crystal  symmetry  system  functional  remark  result  measured
LaNiO3  Imma  +1.5% shear strain between [010] and [001]  HSE06  -  calculated band gap 0.00 eV  unstrained LaNiO3 (R-3c): band gap = 0 eV (a metal, no gap)
GeSi6C  P3m1  +1.5% biaxial strain in the (0001) plane  HSE06  -  softest optical mode frequency at q = 0 (negative if unstable) 68.23 cm^-1  -
cubic V4Co4SiGe3  P-43m  under 4 GPa  SevenNet-0 (machine-learned potential)  -  softest optical mode frequency at q = 0 (negative if unstable) 105.6 cm^-1  -
hexagonal ZrNi6Si4  P-6m2  -  PBEsol  doubtful: the average over energy may be far from the value at the Fermi level itself, and can even change the other way  density of states within about 0.4 eV of the Fermi energy 0.499 states/eV per atom  -
hexagonal ditungsten nitride  P6_3/mmc  (10-10) plane strained biaxially by +3%  r2SCAN  -  softest optical mode frequency at q = 0 (negative if unstable) 49.55 cm^-1  -
hexagonal diamond elemental silicon  -  -  PBE0-1/3+SOC  -  calculated band gap 2.00 eV  band gap = 1.2 eV (4-layer polytype, optical transmission)
orthorhombic InAlGa2Sb4  Amm2  -  r2SCAN+D4  -  direction-averaged hole mass mh (harmonic mean) 0.087 mₑ  -
V2Os3  I4/mmm  -  r2SCAN  -  mean atomic volume 13.8 Å3/atom  -
tetragonal CrRh4CuGa2  P4/mmm  under 10 GPa  r2SCAN  -  a-axis length 4.146 angstrom; cell length c 5.922 angstrom; mass density 10.88 g/cm3; mean nearest-neighbour distance 2.547 angstrom; smallest first-neighbour distance of copper 2.548 angstrom; maximum distance from Cu to its first-shell neighbors 2.548 angstrom  -
rhombohedral Li7TaO6  R3  +1.2% [0001] uniaxial strain  r2SCAN  -  mean atomic volume 9.2 Å3/atom  -
rhombohedral Zr2VIn3  R-3m  lattice parameters set to Zr2VAl3 values  HSE06  without LO-TO splitting  highest optical phonon frequency at Γ 418 cm^-1  -
tetragonal AcZn2PN4  I-42m  -  r2SCAN+rVV10  -  formation energy -0.87 eV/atom  -
rock-salt aluminium nitride  -  (001) plane strained biaxially by -0.5%  r2SCAN  -  calculated lowest direct band-gap energy E_dir 6.672 eV  AlN (F-43m): smallest direct gap = 5.93 eV (film, spectroscopic ellipsometry)
monoclinic lutetium orthoarsenate  P2/c  lattice parameters set to LuVO4 values  HSE06  -  calculated band gap 4.63 eV  -
monoclinic InGa4P4Sb  Cm  -  PBEsol+D3(BJ)  doubtful: it includes the strain energy of another functional's geometry  formation energy -0.23 eV/atom  -
CoNiGeSi3  R3m  +0.8% uniaxial strain along [0001]  revTPSS  -  density of states within about 0.2 eV of the Fermi energy 0.205 states/eV per atom  -
orthorhombic K2AuAs  Cmcm  -  GW (G0W0@HSE06)  -  calculated band gap 1.86 eV  -
orthorhombic NbV3C4  Pmm2  -  PBEsol  -  mean atomic volume 11.8 Å3/atom  -
IrRh3  Pm-3m  -  HSE06  -  calculated band gap 0.00 eV  -
rhombohedral CsRbS  R-3m  -  PBEsol+D3(BJ)  -  calculated band gap 2.12 eV  -
tetragonal Au4Si  I-42m  -  PBEsol  without LO-TO splitting  highest optical phonon frequency at Γ 329 cm^-1  -
Al8NP7  P-4m2  -  GFN1-xTB (tight binding)  without LO-TO splitting  highest optical phonon frequency at Γ 408 cm^-1  -
AuCuGa4  P4/mmm  -  PBEsol  -  formation energy -0.18 eV/atom  -
tetragonal La2Y4SnSiC2  I4/mmm  -  WC  doubtful: it includes the strain energy of another functional's geometry  ΔH_mix relative to Y6SnSiC2 (Fm-3m) and La6SnSiC2 (Fm-3m) 38.39 meV per atom  -